First-principles data

| compound | space group | experiment | functional | result |
|---|---|---|---|---|
| K4BaU3O12 | R-3 | K4BaU3O12 (Im-3m): volume = 16.59 Å³/atom (diffraction) | r2SCAN+rVV10 | atomic volume 16.7 Å^3/atom |
| tetragonal GaSbO4 | I41md | - | r2SCAN | ΔH_f -1.80 eV atom⁻¹ |
| cubic NiSr2TeO6 | Fm-3m | - | r2SCAN+U | magnetization M 0.00 μB per atom |
| VTcO4 | I41md | - | r2SCAN+U | density 5.62 g/cc; formation energy ΔE_cp relative to the most competing phases -9 meV per atom; DOS at the Fermi level 0.05 per eV per atom |